When Rb<sub>2</sub>TiSb<sub>2</sub>S<sub>6</sub> [R-3, rhombohedral] is calculated with DFT-HSE06, the calculated energy gap is 1.79 eV. We ran DFT-r2SCAN on ScMnSb [P-62m, hexagonal] and found that its net transport spin polarization along the majority-spin direction is -46 %. We ran DFT-r2SCAN on BaAl(BO<sub>3</sub>)F<sub>2</sub> [P6<sub>3</sub>/m, hexagonal] and found that its ρ is 4.47 g/cc, its energy relative to competing phases is -21 meV per atom and its cohesive energy E<sub>c</sub> is 6.21 eV per atom. We ran DFT-r2SCAN on KPdF<sub>3</sub> [Pm-3m, cubic] and found that its ρ is 4.34 g/cc, its energy relative to competing phases is -20 meV per atom and its cohesive energy E<sub>c</sub> is 3.64 eV per atom. In experiments on KPdF3 (orthorhombic, GdFeO3 type, Pnma), the density is 4.4 g/cm³ (calculated from X-ray cell). When ScBeCH [R-3m, rhombohedral] is calculated with DFT-PBEsol, the V/N is 8.9 A^3/atom. When TiNbCo [Fmmm, orthorhombic] is calculated with DFT-PBE, the heat of formation is -0.23 eV per atom. When GeS<sub>4</sub> [I-4, tetragonal] (spin-unpolarized) is calculated with DFT-PBE, the heat of formation is -0.07 eV per atom. When Na2(OH)2·3H2O [Cm] is calculated with r²SCAN+rVV10, the heat of formation is -1.22 eV per atom. We ran DFT-r2SCAN on Li<sub>2</sub>Mn<sub>3</sub>O<sub>2</sub>Se<sub>2</sub> [P2<sub>1</sub>/m, monoclinic] and found that its net magnetic moment μ is 0.00 Bohr magnetons per atom. When ZnFeOF<sub>3</sub> [Cc, monoclinic] is calculated with r²SCAN+U, the heat of formation is -2.34 eV per atom. When Cs<sub>3</sub>Ag<sub>4</sub>Te<sub>3</sub>Cl [P-6m2, hexagonal] is calculated with DFT-r2SCAN, the ρ is 4.74 g/cc and the cohesive energy E<sub>c</sub> is 2.72 eV per atom. We ran DFT-r2SCAN on LaScS<sub>3</sub> [Pnma, orthorhombic] and found that its energy to release solid elemental sulfur is 2.69 eV per S atom and its relative mass loss Δm/m<sub>0</sub> for the first S removal step is 3.4 %. When Sr2Mn2O5 [Pbam] is calculated with DFT-HSE06, the HSE06 band gap reduction on ferromagnetic spin alignment is 1.62 eV and the HSE06 band gap E<sub>g</sub> for ferromagnetic ordering is 1.54 eV. We ran DFT-r2SCAN on Ir<sub>2</sub>HfSi [Fm-3m, cubic] (spin-unpolarized) and found that its V/N is 15.4 A^3/atom. We ran DFT-PBE on Li<sub>2</sub>SnSe<sub>3</sub> [Cc, monoclinic] and found that its V/N is 26.4 A^3/atom. Experimentally, it has a volume of 25.08 Å³/atom (173 K, diffraction). We ran DFT-HSE06 on Th<sub>2</sub>PaO<sub>6</sub> [P-3m1, trigonal] and found that its V/N is 14.3 A^3/atom.